| Formula | Symmetry | Case | Theory | Result | measured |
|---|---|---|---|---|---|
| ordered Si0.125Ge0.875 | P3m1 | -4.5% uniaxial strain along [0001] | LDA | stress along the uniaxial loading direction (positive for tension) -7.282 GPa | - |
| CuAg2BN2 | I4/mmm | - | GGA-PBEsol | cell volume per atom 13.2 Å^3/atom | - |
| In-Ga-Bi compound InGa2Bi3 | P3m1 | +1.5% biaxial strain in the (10-10) plane | LDA | average DOS within approximately ±0.2 eV of the Fermi level 0.151 states/eV per atom | - |
| Mg2SnSiN4 | C2 | +2.4% biaxial strain in the (001) plane | r²SCAN | conduction-band effective mass 0.27 m₀ | - |
| bismuth indium gallium oxide (Bi2InGaO6) | P-6m2 | - | WC | conduction-band effective mass 0.39 m₀ | - |
| SnPb2SiGe4 | Amm2 | -0.75% biaxial strain in the (010) plane | r²SCAN | total energy per atom referenced to zero strain 1.179 meV atom⁻¹; average in-plane normal stress (+ tensile, − compressive) -0.863 GPa | - |
| LaScO3 (lanthanum scandate) | I4/mcm | - | HSE | calculated electronic band gap 4.70 eV | LaScO3 (Pnma): band gap 6.0 eV (onset of optical conductivity) |
| Fe-Co-Pt compound Fe7Co4Pt3 | P4/mmm | - | GGA-PBE | cell volume per atom 12.6 Å^3/atom | - |
| CuInF4 | C2/m | - | GGA-PBEsol | cell volume per atom 14.1 Å^3/atom | - |
| NaYF4 (sodium yttrium fluoride) | R-3m | +1.5% uniaxial strain along [0001], other dimensions held | PET-MAD-S 1.6 (machine-learned potential) | lowest ω_opt(Γ) (< 0 if imaginary) 110.1 cm⁻¹ | - |
| η2-AlCu | C2/m | +2.4% biaxial strain in the (001) plane | LDA | calculated electronic band gap 0.00 eV | unstrained AlCu (C2/m): band gap 0 eV (metallic, no gap) |
| ordered Sn0.5Si0.5O2 | Pnc2 | - | revPBE | calculated minimum direct band gap 2.589 eV | - |
| SrNb2O6 (strontium metaniobate) | P4/mmm | +2.25% biaxial strain in the (001) plane | GGA-PBE | average electronic part of the relative permittivity 6.127; n_avg (long-wavelength limit, mean over directions) 2.475; linear birefringence (e-ray index minus o-ray index) -0.020 | - |
| ordered PbS0.25Se0.75 | P4/mmm | - | optB86b-vdW | calculated minimum direct band gap 0.180 eV | - |
| LiAsSe2 | R-3m | - | PET-OMat-S (machine-learned potential) | formation energy -0.52 eV per atom | - |
| W-Al compound WAl12 | Im-3 | - | revTPSS | cell volume per atom 16.4 Å^3/atom | - |
| MoTe4Br | - | two-dimensional crystal | r²SCAN | E_vac − E_CBM 4.02 eV | - |
| tetragonal calcium chloride | - | - | GGA-PBE | lattice parameter a 6.458 Å; lattice constant c 4.197 Å; ρ 2.106 g cm⁻³; average nearest-neighbor distance 2.761 Å | CaCl2 (Pnnm): density 2.1 g/cm³ (298 K) |
| iridium cobalt nickel silicide (IrCoNiSi6) | I4mm | - | GGA-PBE | average DOS within approximately ±0.2 eV of the Fermi level 0.279 states/eV per atom | - |
| CdZnW2O8 | P2 | - | GGA-PBEsol | calculated minimum direct band gap 2.943 eV | - |
| BNbC2 | R3m | on the lattice of BVC2 | r²SCAN | average DOS within approximately ±0.2 eV of the Fermi level 0.088 states/eV per atom | - |
| MoTe2 (molybdenum ditelluride) | - | two-dimensional crystal | r²SCAN | VBM depth below vacuum 5.03 eV | - |
| willemite-II silicon nitride | - | +2% biaxial strain in the (001) plane, other dimensions held | GGA-PBEsol | static relative permittivity 9.6 | unstrained Si3N4 (amorphous): static permittivity 7 (low-frequency) |
| strontium iron titanium oxide (SrFe2TiO6) | P4/mmm | - | HSE | calculated electronic band gap 0.00 eV | - |